DFT results

Compound	Symmetry	Case	Functional	Calculated energy band gap [eV]	experiment
ordered Sc0.5Al0.5N	P4/mmm	-2% [100] uniaxial strain	B3LYP	2.16	-
zinc-blende Si0.5Ge0.5	-	(110) biaxial strain, ε = +1.2%	GW (G0W0@PBEsol)	0.88	Si0.5Ge0.5 (alloy, amorphous): optical gap = 1.43 eV (film, hydrogenated a-Si,Ge:H, about 50 at.% Ge, magnetron sputtered, Tauc plot)
zirconium molybdate	-	2D sheet	DFT (PBE)	3.22	-
ZrMoIr2Si2	Pmc2_1	at 4 GPa	r2SCAN meta-GGA	0.00	-
TaWS4	P-6m2	(0001) biaxial strain, ε = -1.5%	r2SCAN+rVV10	0.00	-
WTaS2Se2	Pm	-	DFT (PBEsol)	0.00	-
Sr2BN2Br	R-3m	-	GW (G0W0@PBEsol)	3.97	-
PbSb2O6	P-31m	+1.5% biaxial strain in the (11-20) plane	DFT (PBE)	2.04	PbSb2O6 (P-31m): optical gap = 3.54 eV (taking the edge as indirect, at an unstated temperature, by diffuse reflectance, on a powder)